Task: estimate the DFT-r2SCAN result for Nb2AuAl3 (R-3m).
Answer: polycrystalline shear modulus in the Voigt-Reuss-Hill approximation 114.3 GPa, Young's modulus (Voigt–Reuss–Hill average) 279.0 GPa, elastic constant C11 306.2 GPa, elastic constant C12 78.87 GPa, elastic constant C13 94.07 GPa and elastic constant C33 355.3 GPa

Task: estimate the MACE-MPA-0 (machine-learned potential) result for Mo₄AgGeC₂ (#187).
Answer: polycrystalline shear modulus in the Voigt-Reuss-Hill approximation 65.56 GPa, Young's modulus (Voigt–Reuss–Hill average) 174.8 GPa, elastic constant C11 264.4 GPa, elastic constant C12 121.1 GPa, elastic constant C13 143.6 GPa and elastic constant C33 229.9 GPa

Task: estimate the PET-OMAD-S (machine-learned potential) result for CdNbPt₂ (#123).
Answer: polycrystalline shear modulus in the Voigt-Reuss-Hill approximation 60.66 GPa, Young's modulus (Voigt–Reuss–Hill average) 162.0 GPa, elastic constant C11 244.7 GPa, elastic constant C12 103.8 GPa, elastic constant C13 137.6 GPa and elastic constant C33 227.4 GPa

Task: estimate the MACE-MPA-0 (machine-learned potential) result for SrRuFeO₆ (#162) (remark: not the ground state).
Answer: polycrystalline shear modulus in the Voigt-Reuss-Hill approximation 20.90 GPa, Young's modulus (Voigt–Reuss–Hill average) 55.52 GPa, largest normal-mode wavenumber at the simulation cell's Brillouin-zone center 567.0 cm^-1, relative energy vs. P312 ordering 60.34 meV/atom, νH 0.328 and polycrystalline longitudinal sound velocity 4.270 km/s

Q: What does PET-OMAD-S (machine-learned potential) give for MgZnInAl₂ (#107)?
A: The polycrystalline shear modulus in the Voigt-Reuss-Hill approximation is 27.52 GPa, the Young's modulus (Voigt–Reuss–Hill average) is 71.23 GPa, the elastic constant C11 is 96.87 GPa, the elastic constant C12 is 31.15 GPa, the elastic constant C13 is 36.40 GPa and the elastic constant C33 is 121.6 GPa.

Q: What does PET-OMat-S (machine-learned potential) give for Ti₂Co₅NiAl₄ (#139)?
A: The polycrystalline shear modulus in the Voigt-Reuss-Hill approximation is 73.92 GPa, the Young's modulus (Voigt–Reuss–Hill average) is 192.8 GPa, the elastic constant C11 is 294.9 GPa, the elastic constant C12 is 64.68 GPa, the elastic constant C13 is 131.4 GPa and the elastic constant C33 is 229.6 GPa.

Task: estimate the SevenNet-l3i5 (machine-learned potential) result for Co₇RhNi₂ (#156).
Answer: polycrystalline shear modulus in the Voigt-Reuss-Hill approximation 69.30 GPa, Young's modulus (Voigt–Reuss–Hill average) 186.9 GPa, elastic constant C11 309.6 GPa, elastic constant C12 182.6 GPa, elastic constant C13 128.0 GPa and elastic constant C33 351.5 GPa

Task: estimate the DFT-r2SCAN result for gallium antimonide-I.
Answer: polycrystalline shear modulus in the Voigt-Reuss-Hill approximation 31.85 GPa, Young's modulus (Voigt–Reuss–Hill average) 79.41 GPa, energy difference ΔE with respect to the wurtzite phase -12.36 meV/atom, νH 0.246 and HV (empirical estimate) 4.810 GPa
In the lab, it shows a shear modulus of 34.2 GPa (isotropic average of measured elastic constants), a Young's modulus of 76 GPa (cubic, 298 K), a Poisson's ratio of 0.3 (sphalerite) and a hardness of 450 kgf/mm², or 4.41 GPa (zincblende).

Q: What does PET-OMat-S (machine-learned potential) give for Ta₂PdNi₃Al₂ (#156)?
A: The polycrystalline shear modulus in the Voigt-Reuss-Hill approximation is 82.61 GPa, the Young's modulus (Voigt–Reuss–Hill average) is 215.6 GPa, the elastic constant C11 is 294.2 GPa, the elastic constant C12 is 134.2 GPa, the elastic constant C13 is 116.0 GPa and the elastic constant C33 is 340.4 GPa.

Task: estimate the PET-OMat-S (machine-learned potential) result for MnCr₆Al₆ (#71).
Answer: polycrystalline shear modulus in the Voigt-Reuss-Hill approximation 60.76 GPa, Young's modulus (Voigt–Reuss–Hill average) 158.1 GPa, νH 0.301, polycrystalline longitudinal sound velocity 6.671 km/s, speed of sound (shear waves, polycrystal) 3.561 km/s and Debye temperature from elastic wave velocities 490.2 K

Q: What does DFT-PBEsol give for sodium uranate(V) (#221)?
A: The polycrystalline shear modulus in the Voigt-Reuss-Hill approximation is 61.85 GPa, the Young's modulus (Voigt–Reuss–Hill average) is 162.1 GPa, the elastic constant C11 is 300.0 GPa, the elastic constant C12 is 63.66 GPa, the elastic constant C44 is 38.87 GPa and the maximum local spin moment is 0.826 μ_B.
In experiments on NaUO3 (Pnma), the ordered moment is 0.2 μB (for U, roughly, at a low temperature, by neutron diffraction, on a powder).

Q: What does SevenNet-l3i5 (machine-learned potential) give for Pd₅Si (#12)?
A: The polycrystalline shear modulus in the Voigt-Reuss-Hill approximation is 44.21 GPa, the Young's modulus (Voigt–Reuss–Hill average) is 121.4 GPa, the νH is 0.373, the polycrystalline longitudinal sound velocity is 4.596 km/s, the speed of sound (shear waves, polycrystal) is 2.071 km/s and the Debye temperature from elastic wave velocities is 281.7 K.